First-principles data

Formula	Space group	System	experiment	Method	Theoretical lowest direct band-gap energy E<sub>dir</sub> [eV]
AlGaO<sub>3</sub>	R3c, #161	+2.4% biaxial strain in the (0001) plane	AlGaO3 (alloy, R-3c): band gap 6.45 eV (film, XPS energy-loss onset)	PBE0	6.286
CuCd<sub>2</sub>GaS<sub>4</sub>	I-42m, #121	-	-	PBE+D3(BJ)+U	1.017
Mg2TiGeO6	R3	-	-	revPBE	3.180
CuAuRe<sub>2</sub>O<sub>8</sub>	I-4, #82	-	-	DFT-HSE06	2.021
strontium dicarbide (SrC<sub>2</sub>)	C2/c, #15	on the lattice of CaC2	-	DFT-HSE06	3.112
MoSSe	-	sheet	-	HSEsol	2.257
K<sub>3</sub>TaO<sub>8</sub>	I-42m, #121	-	-	vdW-DF-cx	3.131
InGaAlP<sub>3</sub>	Pmm2, #25	-	-	DFT-PBEsol	1.213
ordered W<sub>0.5</sub>Mo<sub>0.5</sub>S<sub>2</sub>	Pm, #6	-	W0.5Mo0.5S2 (alloy, P63/mmc): smallest direct gap 1.92 eV (80 K, reflectance)	PBE+D3(BJ)	1.595
Sb<sub>2</sub>AsPO<sub>10</sub>	C2, #5	-	-	HSE06@PBE	3.828
ordered In<sub>0.5</sub>Sc<sub>0.5</sub>N	P3m1, #156	+1% biaxial strain in the (0001) plane	-	PBE0	3.173
h-boron nitride	P6<sub>3</sub>/mmc, #194	+1% biaxial strain in the (0001) plane	BN (hexagonal (h-BN), P63/mmc): smallest direct gap 6.45 eV (film, doped, 300 K, photocurrent excitation spectroscopy)	GW (G₀W₀@PBE)	4.835
Sr<sub>3</sub>Hf<sub>2</sub>ZrO<sub>9</sub>	P4/mmm, #123	-	-	DFT-PBEsol	3.682
magnesium metastannate (MgSnO<sub>3</sub>)	P4mm, #99	-	-	mBJ	3.138
Li<sub>2</sub>SbNbO<sub>6</sub>	Amm2, #38	-	-	DFT-HSE06	3.090
CsInClBr	P4mm, #99	-	-	vdW-DF-cx	2.884
In<sub>2</sub>Ga<sub>3</sub>AsN<sub>4</sub>	P1, #1	+2.4% uniaxial strain along [001]	-	HSE06@PBE	1.083
Ba<sub>4</sub>TiSnO<sub>8</sub>	C2/m, #12	-	-	DFT (LDA)	2.897
Al<sub>2</sub>Ge<sub>4</sub>O<sub>11</sub>	P-1, #2	+1% uniaxial strain along [010], other dimensions held	-	HSE06@PBE	4.208
HfSSe	P2/m, #10	-0.5% uniaxial strain along [001]	-	HSE06@PBE	1.470
GaAlAsSb	R3m, #160	at 3 GPa	-	GW (G₀W₀@PBE)	1.212
AgAlS2	P3m1	-1% uniaxial strain along [1-100]	unstrained AgAlS2 (chalcopyrite, I-42d): band gap 3.13 eV	AM05	1.901
Ti<sub>2</sub>GeO<sub>6</sub>	C222, #21	-	-	GW (G₀W₀@PBE)	6.304
K2TaNbO6	P4mm	+1.6% biaxial strain in the (001) plane	-	HSE06@PBE	4.021
InGa<sub>5</sub>As<sub>6</sub>	Cm, #8	-	-	HSE03	0.557
W<sub>3</sub>S<sub>5</sub>Se	Cm, #8	-	-	DFT-PBE	1.225
HfZrGe2O8	P-4m2	on the lattice of HfZrTi2O8	-	DFT-PBE	3.044
Hf<sub>2</sub>SnPtS<sub>8</sub>	P2/m, #10	-	-	PBE+D3(BJ)	0.737
hexagonal cesium magnesium trichloride	P6<sub>3</sub>/mmc, #194	-1.5% biaxial strain in the (0001) plane	unstrained CsMgCl3 (P63/mmc): band gap 8.5 eV	DFT-HSE06	6.571
tin(IV) sulfide (SnS<sub>2</sub>)	-	two-dimensional structure	-	HSE03	2.454
ordered Ga<sub>0.5</sub>Al<sub>0.5</sub>As	Cm, #8	+1.6% uniaxial strain along [100], other dimensions held	-	HSE06@PBE	1.720
titania (TiO<sub>2</sub>)	P3<sub>2</sub>21, #154	-2.4% biaxial strain in the (11-20) plane	unstrained TiO2 (anatase, I41/amd): smallest direct gap 3.5 eV	GFN1-xTB (tight binding)	3.223